First-principles data

| Formula | Symmetry | System | measured | Theory | Remark | Result |
|---|---|---|---|---|---|---|
| bismuth pyrotitanate | C2/m, monoclinic | - | Bi2Ti2O7 (pyrochlore, Fd-3m): band gap = 2.8 eV (approximate) | HSE06 hybrid DFT | - | calculated direct band gap 3.789 eV |
| (10-10)-oriented ScAgTe2 surface | P-3m1, trigonal | 10.8 Å slab | - | HISS+SOC | - | calculated direct band gap 1.420 eV |
| Pb5Se4Te | Immm | - | - | HSE06 hybrid DFT | - | calculated direct band gap 0.777 eV |
| Cs3CoH6 | Fm-3m, cubic | - | - | DFT (PBEsol) | - | calculated direct band gap 1.611 eV |
| Mg2AgAlS4 | I-42m, tetragonal | - | - | vdW-DF3-opt2 | - | calculated direct band gap 2.484 eV |
| Ba4SbBr5 | C2/m | (110) surface, 4.7 Å film | - | HSE06 hybrid DFT | - | calculated direct band gap 1.558 eV |
| SnFBr | P21/m, monoclinic | - | - | HSE06 hybrid DFT | - | calculated direct band gap 3.588 eV |
| Cd5Se3Te2 | R3m | - | CdSe0.6Te0.4 (hexagonal, P63mc): band gap = 1.55 eV (film, optical absorption) | HISS | - | calculated direct band gap 1.296 eV |
| Li4CuNCl2 | Immm | - | - | HSEsol | - | calculated direct band gap 2.375 eV |
| RhSbSe4 | C2/m, monoclinic | 2D sheet, 1 ML | - | HISS+SOC | - | calculated direct band gap 1.760 eV |
| SrLaO4 | Cm | (010) surface, 8.1 Å film | - | HSE06 hybrid DFT | doubtful | calculated direct band gap 0.249 eV |
| (001)-oriented YCuS2 surface | P212121, orthorhombic | 18.5 Å slab | - | HISS | - | calculated direct band gap 2.520 eV |
| chromium disulfide | R3m, rhombohedral | - | - | HISS | - | calculated direct band gap 1.133 eV; orientationally averaged effective hole mass (harmonic average) 1.388 m_e |
| CdBr2 | P63mc | sheet, 1 layer | bulk CdBr2 (R-3m): band gap = 4.5 eV | DFT-LDA | - | calculated direct band gap 3.311 eV |
| (010)-oriented InAl2N3 surface | Cc, monoclinic | 14.6 Å slab | - | HSE06 hybrid DFT | - | calculated direct band gap 2.768 eV |
| (001)-oriented SrHN surface | Cmcm, orthorhombic | 16.3 Å slab | - | HSE06 hybrid DFT | - | calculated direct band gap 2.374 eV |